Calculated properties

r2SCAN+rVV10 predicts that the (011) surface plane of orthorhombic Ti2Pb4Sb2O13 (No. 44) (remark: may be polar) has a surface energy of 1.2 J/m2.

r2SCAN gives orthorhombic Mn2BaO3 (No. 71) a calculated band gap of 1.4 eV.

DFT (HSE06) gives tetragonal V2Ba3O7 (No. 139) a band gap of the HSE06 run from which G0W0 starts of 2.18 eV.

r2SCAN predicts that trigonal GaZnGdGe2 (No. 156) (remark: the magnetic order is undecided) has a largest atomic moment of 7.03 μB, a magnetisation of 0.79 T, a size of the spin polarisation at Fermi level of 54 % and a lead of parallel spins over the best other order of 1 meV per magnetic atom.

r2SCAN+rVV10 predicts that trigonal ZrCrSe4 (No. 156) has a calculated band gap of 0.0 eV.

r2SCAN predicts that tetragonal SnNi2Sc2 (No. 127) has a formation energy of -0.6 eV/atom.

PBEsol gives the (111) surface plane of tetragonal InPt5Si (No. 123) a surface energy of 1.8 J/m2.

r2SCAN predicts that trigonal GaCo4Fe (No. 156) has a shear modulus of 95 GPa and a Young's modulus of 244 GPa.

r2SCAN+DMFT at 600 K with a fixed double counting predicts that tetragonal AlIn4Ti5 (No. 123) (double counting: fixed, bands: r2scan, kelvin: 600) has a magnetic ions' share of the states at the poorer edge of the gap by DMFT, taken as 0 if there is no gap or a wide band sets it of 0.00 %.

PBEsol predicts that tetragonal Al3Fe4Si (No. 123) has a formation energy of -0.4 eV/atom.

r2SCAN predicts that tetragonal Al8Cu4Dy (No. 139) has a volume of 15 Å³/atom.

r2SCAN gives NiAs-type titanium monosulfide a lowest optical vibration at Γ of 244 cm⁻¹ and a highest vibration at Γ, without the longitudinal shift of 346 cm⁻¹.

HSE06 fit to orders, Monte Carlo predicts that triclinic FeTiO3 (iron(II) titanate) (No. 2) (transition: Néel) has a Néel temperature by the fit to orders in HSE06 of 38 K. As measured, FeTiO3 (ilmenite, R-3) has a Néel temperature of 57 K.

r2SCAN gives orthorhombic Co2SrGeN (No. 63) a largest atomic moment of 1.26 μB, a magnetisation of 0.00 T, a size of the spin polarisation at Fermi level of 0.00 % and a lead of parallel spins over the best other order of -91 meV per magnetic atom.

r2SCAN predicts that orthorhombic Cu15Y2Gd3Ba10O35 (No. 47) has a largest atomic moment of 6.88 μB, a magnetisation of 0.00 T, a size of the spin polarisation at Fermi level of 0.00 % and a lead of parallel spins over the best other order of -95 meV per magnetic atom.

HSE06 gives trigonal Ca2SrSb2 (No. 164) a calculated least direct gap of 2.38 eV.

HSE06 gives orthorhombic NbCsB2O6 (No. 31) a formation energy of -2.6 eV/atom.

SCAN predicts that hexagonal LiSrPO4 (lithium strontium phosphate) (No. 169) has a density of 3.59 g/cm³.

HSE06 gives monoclinic SnInF3 (No. 8) a calculated band gap of 2.5 eV.

r2SCAN gives Au2ZnGa2 (P63/mmc) a calculated band gap of 0.0 eV.

r2SCAN gives Al5O6(BO3) (Cmc21) a volume of 11 Å³/atom. In the lab, it shows a volume of 10.91 Å³/atom (diffraction).

r2SCAN gives monoclinic NaCuO2 (sodium cuprate(III)) (No. 12) a density of 4.34 g/cm³, an energy above competing phases of -83 meV/atom and a cohesive energy of 3.81 eV/atom.

r2SCAN predicts that the (311) surface plane of C15 Rh2Sr has a surface energy of 1.3 J/m2.

r2SCAN+U+rVV10 predicts that Tutton salt Rb2Cu(SO4)2·6H2O has a volume of 11 Å³/atom. In experiments on it, the volume is 11.08 Å³/atom (298 K, diffraction).

r2SCAN predicts that the (210) surface plane of tetragonal Ca7Ge3N2 (No. 139) has a work function of 2.3 eV.

HSE06 predicts that LiCaAsO4 (Pnma) has a calculated band gap of 5.9 eV.

PBEsol+DMFT at 600 K, paramagnetic predicts that Fe3O4 (Imma) (remark: probably too wide) has a gap of the paramagnet by DMFT of 3.37 eV.

r2SCAN gives cubic Cr22MoC6 (No. 225) a formation energy of 0.1 eV/atom.

r2SCAN+U predicts that the (201) surface of CrGeSbO6 (P-421m) has a surface energy of 1.1 J/m2.

r2SCAN gives monoclinic Sc2Se2S (No. 12) a density of 4.01 g/cm³, an energy above competing phases of 8 meV/atom and a cohesive energy of 5.25 eV/atom.

r2SCAN predicts that ZrSi2 (Cmcm) has a density of 4.87 g/cm³, an energy above competing phases of -4 meV/atom, a cohesive energy of 5.67 eV/atom and a states at Fermi level of 0.21 per eV per atom. In the lab, ZrSi2 (Cmcm) shows a density of 4.83 g/cm³.

HSE06 predicts that monoclinic lanthanum tantalate has a calculated band gap of 5.1 eV.